crystal; symmetry; system; theory; remark; result; experiment
NbMoTe4 (niobium molybdenum telluride); Amm2, orthorhombic; [100] axis strained uniaxially by -0.8%; OFR2; -; density of states within about 0.2 eV of the Fermi level 0.603 states/eV per atom; -
ordered In0.6Al0.4P; R3m, rhombohedral; -; PET-OMat-S (machine-learned potential); -; bulk modulus 67 GPa; -
HfMo2CrN4 (hafnium molybdenum chromium nitride); P3m1, trigonal; -; MACE-MPA-0 (machine-learned potential); -; "elastic constant C44 138.9 GPa; Poisson's ratio (Hill average) 0.306; longitudinal speed of sound in a polycrystal 7.047 km/s; transverse speed of sound in a polycrystal 3.726 km/s; elastic Debye temperature 571.9 K"; -
Hf2CrSi2 (hafnium chromium silicide); C2/m, monoclinic; ferromagnetic; r2SCAN meta-GGA; -; magnetic moment 0.36 μB per atom; -
AlSiGe2C3N; Pm, monoclinic; -; r2SCAN+D3(BJ)-ATM; -; electron effective mass 0.36 electron masses; -
Ba3GeTe4; P4/mmm; -; DFT (PBEsol); doubtful: two programs disagree under PBEsol; extinction coefficient at 193 nm 1.990; -
NaLi2AcP2 (sodium lithium actinium phosphide); P-3m1, trigonal; [0001] axis strained uniaxially by -1.6%; PET-OMat-S (machine-learned potential); -; volume 20.1 Å³ per atom; -
Nb4O5 (niobium oxide); P42/nmc, tetragonal; (100) plane strained biaxially by +2.4%, remaining dimensions unchanged; r2SCAN meta-GGA; -; "mean distance to the nearest neighbour 2.125 Å; shortest distance from O to its first shell of neighbours 2.109 Å; longest distance from O to its first shell of neighbours 2.244 Å"; -
CaSnTeO6; P312, trigonal; -; DFT (PBEsol); without LO-TO splitting; highest zone-center phonon 666 cm⁻¹; -
MgCu2SiTe4; Amm2, orthorhombic; -; DFT (PBEsol); -; formation energy -0.16 eV per atom; -
WS2 (tungsten sulfide); P-6m2, hexagonal; -; HSE06+D3; -; calculated band gap 1.77 eV; WS2 (P-6m2): optical gap 2.02 eV (film, 1 layer, photoluminescence band centre)
HfCo4Ge6 (hafnium cobalt germanide); I-42m, tetragonal; +1% [110] uniaxial strain, lateral dimensions fixed; vdW-DF2; -; density of states within about 0.4 eV of the Fermi level 0.530 states/eV per atom; -